DFT results

Compound  Symmetry  Case  Method  Remark  Result  lab value
Nb2Mo3Se10  Cm  at 3 GPa  r2SCAN+D3(BJ)  doubtful: the average over energy may be far from the value at the Fermi level itself, and can even change the other way  density of states within about 0.4 eV of the Fermi level 0.263 states/eV per atom  -
Sn5OTe4  R-3m, no. 166  -  DFT-r2SCAN  -  density of states within about 0.2 eV of the Fermi level 0.174 states/eV per atom  -
Sc5MnPd4  P4/mmm  spins ferromagnetic  PBEsol+SOC  doubtful  largest spin moment on one atom 1.373 μB  -
AgNi3Fe  Cmcm, no. 63  -  EAM (force field)  without LO-TO splitting  highest zone-center phonon frequency 260 cm⁻¹  -
NaAlSiTe4  I-4  -  DFT (LDA)  doubtful: it includes the strain energy of another functional's geometry  formation energy -0.32 eV per atom  -
Au2Nb3  I4/mmm, no. 139  -  SOGGA  -  volume 17.0 Å³ per atom  volume = 17.34 Å³/atom (diffraction)
GaMn2VO6  R3, no. 146  -  DFT-HSE06  -  largest spin moment on one atom 4.264 μB  -
C2N4O4S3  C2/c  -  HSE06+D3(BJ)  without LO-TO splitting  highest zone-center phonon frequency 1645 cm⁻¹  -
AlNaSSe  R3m, no. 160  -  DFT-HSE06  doubtful: it includes the strain energy of another functional's geometry  formation energy -1.20 eV per atom  -
GaSeS  P1  -  DFT-PBEsol  -  transverse speed of sound in a polycrystal 1.998 km/s; elastic Debye temperature 232.1 K  -
Ni4W3NbGe4  Pm, no. 6  (001) biaxial strain, ε = +1.5%  DFT-HSE06  -  calculated band gap 0.00 eV  -
In4SiS4  Cc  -  DFT-r2SCAN  doubtful  mean electron effective mass 0.24 electron masses  -